First-principles data

1. Y2Sc2BiS3 in Cmmm: DFT-PBEsol calculated VBM–CBM gap 0.00 eV
2. SnGa2ZnN4 in Pm: HISS calculated VBM–CBM gap 2.45 eV
3. B6NP5 in Pmm2, (001) plane strained biaxially by +3%, remaining dimensions unchanged: DD-RSH-CAM calculated VBM–CBM gap 1.62 eV
4. AlGaN2 in Cm, biaxially strained by -0.75% in the (100) plane: DFT (LDA) calculated VBM–CBM gap 3.22 eV
5. In2IrSr in Cmcm: DFT (LDA) calculated VBM–CBM gap 0.00 eV
6. P4SeO7 in P-1, at 4 GPa: HSE06+D3(BJ) calculated VBM–CBM gap 4.04 eV
7. CCl3F3Si in C2/m, at 3 GPa: DSH calculated VBM–CBM gap 10.20 eV
8. TiZr3O8 in P-43m, biaxially strained by +2.4% in the (001) plane: DFT (r2SCAN) calculated VBM–CBM gap 3.74 eV
9. Hg2GeTe4 in I-42m: SCAN0 calculated VBM–CBM gap 1.72 eV; vs lab value: Hg2GeTe4 (I-4): band gap = 0.4 eV (polycrystal, Goldsmid-Sharp estimate from the measured Seebeck maximum)
10. BaGeAs2O8 in C2/m: DFT-PBEsol calculated VBM–CBM gap 2.88 eV
11. LuOF in R-3m: DFT-PBEsol calculated VBM–CBM gap 5.06 eV
12. BaCdTiSe4 in P21/m: M06-2X calculated VBM–CBM gap 4.74 eV
13. Mo4NiGaC2 in P-6m2: DFT-PBEsol calculated VBM–CBM gap 0.00 eV
14. AlIn3Sb4 in P-1, C2/m-ordered, unlike-pair fraction 42%: DFT (r2SCAN) calculated VBM–CBM gap 0.00 eV
15. Cu2ZnCdGa2S6 in P1: DD-RSH-CAM calculated VBM–CBM gap 2.24 eV
16. AgZn2GaO4 in Ama2: hybrid DFT (HSE06) calculated VBM–CBM gap 1.40 eV
17. Al2NAs in Pmma, lattice parameters set to Al2NP values: MN12-SX calculated VBM–CBM gap 1.08 eV
18. V2FeCo3 in C2, +4.5% biaxial strain in the (001) plane: DFT (r2SCAN) (remark: doubtful) calculated VBM–CBM gap 0.00 eV
19. YGaO3 in P4mm: HSE06+D3 calculated VBM–CBM gap 4.69 eV
20. Al5CoRu5Nb in I-4m2: hybrid DFT (HSE06) calculated VBM–CBM gap 0.00 eV
21. Co2YLaCSi2 in Cm: DFT-PBEsol calculated VBM–CBM gap 0.00 eV
22. TiHfGe in P4/nmm, (110) plane strained biaxially by +3%, remaining dimensions unchanged: rMS-RPBEl calculated VBM–CBM gap 0.00 eV
23. HfAu2K2Te4 in C222: LAK calculated VBM–CBM gap 0.84 eV
24. SnZn6 in R-3m: hybrid DFT (HSE06) calculated VBM–CBM gap 0.00 eV
25. Bi2O2Se in I4/mmm: hybrid DFT (HSE06) calculated VBM–CBM gap 1.13 eV
26. SnAlAu2Ba in P4/nmm, under 2 GPa pressure: DFT (r2SCAN) calculated VBM–CBM gap 0.00 eV
27. MgHgS2 in P3m1: DD-r2SCANH calculated VBM–CBM gap 2.16 eV
28. FeCo5Ge3 in P63/mcm: DFT-PBEsol calculated VBM–CBM gap 0.00 eV
29. Fe2P2O7 in C2/m, under uniaxial strain of +1% in the [010] direction: evGW0@r2SCAN (remark: doubtful: this method may have relaxed the cell to another structure than the given one) calculated VBM–CBM gap 2.88 eV
30. CdAuKS2 in P2/c, under uniaxial strain of -0.5% in the [100] direction: r2SCANh calculated VBM–CBM gap 2.93 eV
31. CeSb5 in C2/m: DFT-PBEsol calculated VBM–CBM gap 0.00 eV
32. PbPtTi in F-43m: hybrid DFT (HSE06) calculated VBM–CBM gap 1.13 eV